{"compound": "OsSe2", "space_group": "Pa-3, no. 205", "system": "ε_biax = -3.6% in the (001) plane", "observed": "unstrained OsSe2 (Pa-3): volume 17.52 Å³/atom (diffraction)", "method": "MACE-MPA-0 (machine-learned potential)", "cell volume per atom [Å3/atom]": 17.0}